DFT results

[TPSS] TiPtNi2Si4 in Pm (remark: doubtful: it includes the strain energy of another functional's geometry): energy of formation = -0.44 eV/atom
[rev-vdW-DF2] MnSiF6 in P4/mmm: energy of formation = -2.64 eV/atom
[PBEsol] Lu4IrAuAg2 in R-3m, uniaxially strained by -2.4% along [0001]: computed band gap = 0.00 eV
[r2SCAN+D3(BJ)] AlB3N4 in Imm2, at 1.5 gigapascals: mean electron mass = 0.50 m_e
[Stillinger-Weber (force field)] Zn3SSeTe in P3m1, -1.5% (0001) biaxial strain: energy relative to the unstrained cell = 6.570 meV/atom, mean in-plane stress, positive in tension = -3.006 GPa
[PBEsol] YScN2 in P3m1: volume = 12.7 Å³/atom
[PBE] Cd2ZnF6 in Immm: mean electron mass = 0.38 m_e
[PET-OMat-S (machine-learned potential)] ordered Cd0.6Zn0.4S in R3m: energy of formation = -0.69 eV/atom
[revPBE] ZrTiSb2Br2, sheet (remark: doubtful): density of states within about 0.2 eV of the Fermi level = 0.666 states/eV per atom
[SevenNet-0 (machine-learned potential)] ordered Hf0.5Zr0.5O2 in P4/mmm: energy of formation = -3.41 eV/atom
[HSE06] LiAlO2 in P4mm: computed smallest direct gap = 3.181 eV
[r²SCAN] W5Co in Cmmm, at 7.5 gigapascals: density of states within about 0.2 eV of the Fermi level = 0.591 states/eV per atom, spin polarisation near the Fermi level = 6.57 %, largest spin moment on one atom = 1.769 μB
[rev-vdW-DF2] CoTe2 in P-3m1: volume = 22.4 Å³/atom; vs lab value: CoTe2 (Pnnm): volume 21.60 Å³/atom (diffraction)
[LDA] ordered In0.5Ga0.5S, nanosheet, both in-plane lattice constants changed by +2%: computed band gap = 1.61 eV
[PBEsol] PbHg2Zn2S5 in Imm2: mean electron mass = 0.46 m_e
[PBEsol] Pb2HfTiO6 in Pmm2: volume = 13.4 Å³/atom
[SCAN] CsCl-type ZrRu: volume = 17.3 Å³/atom; vs lab value: volume 17.16 Å³/atom (diffraction)
[GLLB-SC] Bi2S3, nanosheet, both in-plane lattice constants changed by -1%: hole mass (harmonic mean over directions) = 1.058 m_e
[PBEsol] Bi2Se3, nanosheet: electron affinity = 4.51 eV
[LDA] InNbS3, nanosheet (remark: doubtful): work function = 4.50 eV
[WC] LaAlP2 in P3m1: energy of formation = -0.61 eV/atom
[PET-OMat-S (machine-learned potential)] HfSiO4 in Cmmm: shear modulus (Hill average) = 132.0 GPa, Young's modulus (Hill average) = 334.7 GPa; vs lab value: HfSiO4 (I41/amd): Young's modulus 297 GPa (powder, nanoindentation)
[GFN1-xTB (tight binding)] Ti6CN5 in P2/m, +1.6% (001) biaxial strain: volume = 9.5 Å³/atom
[PET-OMat-S (machine-learned potential)] RuCo3Si8 in R-3m: bulk modulus = 159 GPa